Computed values

FeNb2O6 (C2/m); PBEsol; N(E) within ~0.4 eV of EF 0.295 states/eV per atom; spin polarization near EF -99.72 %; maximum atom-resolved spin moment 3.534 μB; vs experimental value: FeNb2O6 (Pbcn): ordered moment 3.87 μB (for Fe, 4.2 K)
Ti₂PdZn (No. 139); PET-MAD-S 1.6 (machine-learned potential); C44 72.36 GPa; VRH Poisson's ratio 0.354; polycrystalline longitudinal sound velocity 5.014 km/s; polycrystalline transverse sound velocity 2.385 km/s; Debye temperature derived from elastic moduli 322.0 K
KSrSb (No. 194), (101̄0) surface, 15.0 Å thick; SCAN+rVV10 (remark: doubtful); electron work function 3.63 eV
wolframite-type MgWO4 (P2/c), In substituting for W, 1 in 4; r²SCAN-L (remark: doubtful: it includes the strain energy of another functional's geometry); substitution energy E_sub 8.58 eV
Fe₆Co₅NiPt₂ (No. 38); r²SCAN; volume 12.0 Å^3/atom
MgPSe₃ (No. 148), 2D form, 1 ML; r²SCAN+D3(BJ) (remark: doubtful: two programs disagree under rVV10); conduction-band effective mass 0.42 m0
Ca₂BN₂Cl (No. 62), (001) surface, 13.4 Å thick; PBEsol; calculated direct band gap 0.182 eV; vs experimental value: bulk Ca2BN2Cl (Pnma): band gap 3.99 eV (powder, diffuse reflectance)
Zr₃S₂Se₃Te (No. 8); r²SCAN+D3(BJ); mean separation ⟨d⟩ between sulfur and its 3 closest neighbors 2.572 Å
BaCu₂Sb₂Se₆ (No. 2); r²SCAN; calculated electronic band gap 0.58 eV
CrI₃ (chromium(III) iodide) (No. 162), neutral Cr vacancy defect, 24-atom supercell; r²SCAN0; calculated largest eigenvalue gap in the neighborhood of the Fermi level 1.184 eV; total magnetic moment per cell 12 μB; maximum atom-resolved spin moment 3.403 μB; vs experimental value: undoped CrI3 (phase not stated): optical gap 1.3 eV (single crystal, 1.5 K, absorption edge, in saturating magnetic field, optical absorption)
Fe₁₀CoPd (No. 12); LDA (remark: doubtful: it includes the strain energy of another functional's geometry); formation energy from the elements 0.14 eV per atom
Zr2Ni2In (Cmmm), (110) surface, 7.5 Å film; r²SCAN+rVV10; surface energy γ 2.27 J/m2
Fe₂CoNi₃ (No. 164), (101̄0) surface, 8.5 Å thick; EAM (force field); surface energy γ 1.92 J/m2
Ba₄SiGe₃N₈ (No. 81); PBEsol+D3(BJ); conduction-band effective mass 0.92 m0
Hf₄TiSSe₉ (No. 8), 2D form, 2-layer-thick film; vdW-DF3-opt1; ionization energy 5.64 eV
double perovskite Ba₂HoSbO₆; SCAN+rVV10 (remark: not the ground state); calculated E_LUMO − E_HOMO 0.000 eV